Simulation summary

According to HSE06 hybrid DFT, Ca2TeF2 in P-3m1 (-1% biaxial strain in the (11-20) plane) has an a of 4.155 angstrom, a lattice parameter c of 6.909 angstrom, a mass density of 3.910 g/cm3, a mean nearest-neighbor separation of 2.426 angstrom, a min. F–1NN distance of 2.260 angstrom and a maximum first-shell F–neighbour separation r_max of 2.550 angstrom.
At the SevenNet-0 (machine-learned potential) level, CoGa4IrSc2 in Amm2 (+1% biaxial strain in the (001) plane) shows an E_strained − E_unstrained of 1.649 meV per atom and a mean in-plane stress σ∥ (positive = tensile) of 1.599 GPa.
According to HSE06+D3, C6H4ClNO2 in P-1 (at 3 GPa) has a V/N of 9.6 Å3/atom. In the lab, C6H4ClNO2 (P-1) at ambient pressure shows a volume of 11.04 Å³/atom (90 K, diffraction).
At the DFT (PBEsol) level, Hg2Mg3S4Se2Zn in P1 shows a V/N of 23.9 Å3/atom.
According to HSE06 hybrid DFT, CsFeSb in P4/nmm has a magnetization M of 0.00 Bohr magnetons per atom.
According to MVS, C20H17ClN2O4 in P1 has a calculated minimum direct band gap of 3.635 eV.
According to AM05, Rb2LiCrI6 in P-3m1 has a magnetization M of 0.30 Bohr magnetons per atom.
At the SCAN level, Bi2S9Si3 in P6_3/m shows an electron band mass of 0.82 m0.